DFT results

Formula; Symmetry; System; Method; Result; expt.
orthorhombic yttrium indium oxide; -; under 1.5 GPa pressure; DFT-HSE06; computed smallest direct gap 4.371 eV; -
Li₂Ba₂ZrS₅; #12; -0.5% isotropic strain within the (001) plane; DSH; computed smallest direct gap 2.829 eV; -
layered lithium niobite; -; [11-20] axis strained uniaxially by -2%; AM05; computed smallest direct gap 1.497 eV; -
PbTa₂O₆ (lead metatantalate); #123; -; SOGGA; computed smallest direct gap 2.689 eV; -
InGaAlBAs₄; #82; -; DFT-r2SCAN; computed smallest direct gap 1.321 eV; -
Sc₂MgO₄; #160; -; DFT (LDA); computed smallest direct gap 3.207 eV; -
Hg₃AsClI₂; #6; -; DFT-HSE06; "computed smallest direct gap 1.082 eV; hole eff. mass (directional harmonic avg.) 0.183 m_0"; -
K₂H₂S; #15; -; DFT-HSE06; computed smallest direct gap 4.894 eV; -
PbGe₈Si₃; #156; under 1 GPa pressure; r2SCAN50; computed smallest direct gap 1.701 eV; -
ordered In₀.₂₅Ga₀.₅Al₀.₂₅As; #121; -; r2SCAN+SOC; computed smallest direct gap 0.895 eV; -
LaInO₃ (lanthanum indate); #194; under 4 GPa pressure; PBEsol0; computed smallest direct gap 4.703 eV; -
NiO2F2; P-1; -; DFT-HSE06; computed smallest direct gap 2.208 eV; -
BaAl₂B₂O₇; #155; -; DFT-HSE06; computed smallest direct gap 4.234 eV; optical gap 6.19 eV
Li₂GeSe₂Te; #44; -1.5% isotropic strain within the (001) plane; DFT-HSE06; computed smallest direct gap 2.150 eV; -
K₂Mg₃SiP₄; #21; -; optB88-vdW; computed smallest direct gap 1.732 eV; -
TiSiC2; P3m1; at 3 GPa; DFT-HSE06; computed smallest direct gap 1.705 eV; -
TiPtSSe₃; #6; +0.75% isotropic strain within the (100) plane; HSE06+D3(BJ); "computed smallest direct gap 0.709 eV; ΔE vs. the undeformed cell 1.050 meV per atom; ⟨σ∥⟩ (tension positive) 1.294 GPa"; -
CsCaCO₃F; #187; at the lattice parameters of CsPbCO₃F; DFT-HSE06; computed smallest direct gap 5.738 eV; -
HgIn₂Se₂; #166; -; DFT-HSE06; computed smallest direct gap 1.705 eV; -
ordered InP₀.₂₅As₀.₅Sb₀.₂₅; #121; -; DFT-HSE06; computed smallest direct gap 0.462 eV; -
Sr₂AsBr; #166; +1.2% isotropic strain within the (0001) plane; DFT-HSE06; computed smallest direct gap 2.073 eV; -
scheelite-type SrMoO4; I41/a; +1.5% biaxial strain in the (001) plane; sX-LDA; computed smallest direct gap 5.031 eV; -
Ag₂ScF₅; #71; under 1.5 GPa pressure; HSE12s; computed smallest direct gap 3.969 eV; -
Te₄AsP₃Se₂; #8; -; HSE06+D3(BJ); computed smallest direct gap 0.742 eV; -
Cu3VS2Te2; Cmm2; -; DFT-HSE06; computed smallest direct gap 1.608 eV; -
MgHg2ZnTe4; Pmm2; on the lattice of CdHg2ZnTe4; GW (G0W0 from r2SCAN); computed smallest direct gap 1.156 eV; -
wolframite-type gallium tantalate; -; -; GW (G0W0 from HSE06); computed smallest direct gap 6.003 eV; -
InBAl6N8; P3m1; -; GW (G0W0 from r2SCAN); computed smallest direct gap 2.512 eV; -
RbO₃Cl; #11; at the lattice parameters of KO₃Cl; mBJ; computed smallest direct gap 7.603 eV; -
ordered Na₀.₅Li₀.₅AuF₄; #12; +3.6% isotropic strain within the (001) plane; evGW@r2SCAN; computed smallest direct gap 8.177 eV; -
Rb2CsKAg4Se4; C2/m; -; DFT-r2SCAN; computed smallest direct gap 0.577 eV; -
RbHS (rubidium hydrosulfide); #63; +1% isotropic strain within the (001) plane; RS-DDH; computed smallest direct gap 5.683 eV; -